We ran DFT-r2SCAN on orthorhombic CsIrO4 (Pnma) and found that its calculated band gap is 0.75 eV.

We ran DFT-r2SCAN on YBCO (Ba2YCu3O7) and found that its highest magnetic moment on any atom is 0.40 μ_B, its μ_0M is 0.00 T, its magnitude of the spin polarization at the Fermi level is 0.0 % and its energy of the lowest non-ferromagnetic order relative to the ferromagnetic state is -26 meV per magnetic atom.

When tetragonal (XeF5)(BF4) (P4/n) is calculated with r2SCAN+D4, the total magnetic moment per atom is 0.00 μB per atom.

We ran PET-MAD, harmonic, on a structure that the potential relaxed and DFT didn't on AcCdInO4 (Pnma) and found that its frequency of the softest zone-centre optic mode with a machine-learning interatomic potential (negative when imaginary) is 38 cm^-1, its ω_max(Γ) (MLIP, no LO-TO splitting) is 567 cm^-1, its lowest cell-doubling zone-boundary phonon frequency (MLIP, imaginary modes shown as negative) is 24 cm^-1, its most negative phonon frequency (MLIP, 0 if no imaginary modes) is 0 cm^-1, its highest phonon frequency from a machine-learned interatomic potential is 576 cm^-1 and its mean phonon frequency ⟨ω⟩ (MLIP) is 263 cm^-1.

When CuNiWS4 (P-42c) is calculated with DFT-r2SCAN, the mean atomic volume is 22.5 Å3/atom.

We ran DFT-r2SCAN on Cs2YAlF6 (Fm-3m) and found that its theoretical density is 3.95 g cm⁻³, its decomposition energy (negative if stable) is 358 meV/atom and its atomization energy per atom is 4.61 eV per atom.

When MnF3 (C2/c) is calculated with r2SCAN+U, the highest magnetic moment on any atom is 3.31 μ_B and the energy of the lowest non-ferromagnetic order relative to the ferromagnetic state is 8.8 meV per magnetic atom. In experiments on it, the ordered moment is 4 μB (monoclinic, for Mn, neutron diffraction).

When tetragonal VFe3 (P4/mmm) is calculated with DFT-r2SCAN (remark: metallic, and in good metals electrons carry most of the heat), the mean sound velocity (Debye average) is 3.82 km/s, the fastest elastic wave speed in any crystal direction is 6.29 km/s, the speed of the slowest acoustic mode in its slowest direction is 2.98 km/s, the characteristic acoustic impedance of the polycrystalline material is 45.1 MRayl and the Cahill minimum thermal conductivity κ_min at 300 K is 1.16 W m⁻¹ K⁻¹.

When tetragonal LiRu2Si2 (I4/mmm) is calculated with DFT-PBE, the mean atomic volume is 15.9 Å3/atom.

We ran DFT-PBE on tetragonal LiMn5Ge2 (I-42d) and found that its mean atomic volume is 12.1 Å3/atom.

When orthorhombic Cs4MnSe4 (Ama2) is calculated with r2SCAN+rVV10, the highest magnetic moment on any atom is 4.16 μ_B, the μ_0M is 0.00 T and the energy of the lowest non-ferromagnetic order relative to the ferromagnetic state is -157 meV per magnetic atom.

When cubic phosphorus(III) oxide (I213) is calculated with DFT-PBE, the calculated band gap is 4.35 eV.

We ran crystal optics for second-harmonic generation (r2SCAN's bands, shifted to HSE06's gap) on Li3B2O4F (P21) (wavelength: 1064) and found that its walk-off angle along the optimal phase-matching direction at 1064 nm is 2.5 °, its birefringence at 1064 nm is 0.097 and its shortest wavelength generated by phase-matched frequency doubling is 173 nm.

We ran r2SCAN+rVV10 on tetragonal Rb3Mg2Cl4F7 (I4/mmm) and found that its mean atomic volume is 19.2 Å3/atom.

We ran DFT-r2SCAN on tetragonal lithium metaborate (P-4m2) and found that its formation energy from the elements is -2.40 eV per atom. Measurements on LiBO2 (P21/c) find a formation enthalpy of -1032.2 kJ/mol (298.15 K).

We ran r2SCAN+rVV10 on tetragonal Na2V2P2O (I4/mmm) and found that its theoretical density is 3.34 g cm⁻³, its decomposition energy (negative if stable) is 76 meV/atom, its atomization energy per atom is 4.32 eV per atom and its total density of states (TDOS) at E_F is 0.33 per eV per atom.

We ran DFT-r2SCAN on Y2CrRu3 (P63/mmc) and found that its highest magnetic moment on any atom is 2.89 μ_B, its μ_0M is 0.00 T, its magnitude of the spin polarization at the Fermi level is 0.0 % and its energy of the lowest non-ferromagnetic order relative to the ferromagnetic state is -36 meV per magnetic atom.

When orthorhombic HfTi2N3Cl3 (Aea2) (nonmagnetic calculation) is calculated with r2SCAN+rVV10, the formation energy from the elements is -1.96 eV per atom.

When tetragonal LaIrB (P4/nmm) is calculated with DFT-PBE, the mean atomic volume is 20.4 Å3/atom.

When rhombohedral Ba3Ac2Sb2Se3 (R3m) (compare: mixture) is calculated with DFT-PBE, the volume per atom (PBE) is 38.07 Å3/atom and the PBE formation energy is -1.701 eV per atom.

When cubic NbMnRu2 (Fm-3m) is calculated with DFT-r2SCAN, the mean atomic volume is 14.8 Å3/atom.

When RbSrBi (P4/nmm) is calculated with DFT-PBE, the total magnetic moment per atom is 0.00 μB per atom.

We ran PBE0 on chalcopyrite CuBS2 and found that its PBE0 band gap is 3.47 eV. In the lab, it shows an optical gap of 3.61 eV (at an unstated temperature, by diffuse reflectance, on a powder).

When tetragonal gadolinium oxytelluride (I4/mmm) is calculated with r2SCAN+rVV10, the total magnetic moment per atom is 0.00 μB per atom.

We ran DFT-r2SCAN on hexagonal Pb2SnTaSe2 (P-6m2) and found that its total magnetic moment per atom is 0.00 μB per atom.

We ran r2SCAN+rVV10 on orthorhombic MnBeAs (Pnma) and found that its highest magnetic moment on any atom is 3.78 μ_B, its μ_0M is 0.00 T, its magnitude of the spin polarization at the Fermi level is 0.0 % and its energy of the lowest non-ferromagnetic order relative to the ferromagnetic state is -5 meV per magnetic atom.

When tetragonal LiCuGa2Se4 (I-4) is calculated with DFT-r2SCAN, the total magnetic moment per atom is 0.00 μB per atom.

When cubic Rb3Bi (Fm-3m) is calculated with r2SCAN+rVV10, the theoretical density is 4.40 g cm⁻³, the decomposition energy (negative if stable) is -100 meV/atom and the atomization energy per atom is 1.74 eV per atom. Experimentally, it has a density of 4.27 g/cm³ (cubic, X-ray density).

When cubic Y4Ru7Si6 (Im-3m) is calculated with the learned potential PET-MAD, at its own relaxed structure and not DFT's, the volume per atom (ML potential) is 16.36 Å3/atom, the formation energy calculated with a machine-learned force field (MLFF) is -0.775 eV per atom and the energy above competing phases from a machine-learned potential is 128 meV/atom.

We ran DFT-r2SCAN on double perovskite Ca2LuTaO6 and found that its calculated band gap is 4.42 eV.

When CsCl-type YIr is calculated with DFT-PBE, the formation energy from the elements is -0.79 eV per atom. As measured, it has a formation enthalpy of -132 kJ/mol (powder, direct synthesis calorimetry at 1473 K).

We ran DD-RSH-CAM with spin-orbit coupling on RaAg2GeS4 (I-42m) and found that its calculated band gap is 2.27 eV.